Simulation summary

Calculations on a neutral F interstitial in Pb6SSe2Te3 (space group P1) (24-atom cell, from the pure elements) with HSE06 hybrid DFT (remark: doubtful: it includes the strain energy of another functional's geometry) yield a ΔE$_f$ of -1.73 eV.

With rev-vdW-DF2, we obtain for a (110)-oriented surface of RuTa$_5$ (space group P4/mmm) (thickness t = 11.3 Å) (remark: doubtful: it includes the strain energy of another functional's geometry) a surface formation energy of 2.90 J/m^2.

Calculations on As substituting for N in CaMg2N2 (space group P-3m1) (1 in 18) with DFT-LDA yield a theoretical max. energy gap near E$_F$ of 1.697 eV and a theoretical HOMO-LUMO gap of 1.697 eV. In experiments on undoped CaMg2N2 (trigonal P-3m1), the band gap is 3.2 eV (powder, 300 K, diffuse reflectance).

With HSE06 hybrid DFT, we obtain for Cd$_7$S$_5$Se$_2$ (space group I-4m2) a theoretical max. energy gap near E$_F$ of 1.836 eV and a theoretical HOMO-LUMO gap of 1.836 eV.